Calculated properties

Formula, Symmetry, Case, experimental value, Theory, Result
NaAlP2Se3S3, P1, -, -, vdW-DF2, formation energy per atom -0.60 eV per atom
YVO4, I41/amd, under +3% shear between [001] and [100], "YVO4 (I41/amd): optical gap = 3.78 eV (at an unstated temperature, by optical absorption, on a single crystal)", HISS+SOC, computed lowest direct bandgap 5.385 eV; strain energy Es 1.963 meV atom⁻¹; τ_shear 1.600 GPa
LiAlTe2, I-42d, -, -, DFT (LDA), formation energy per atom -0.69 eV per atom
CaAuO2, C2/m, -, -, DFT (LDA), formation energy per atom -1.85 eV per atom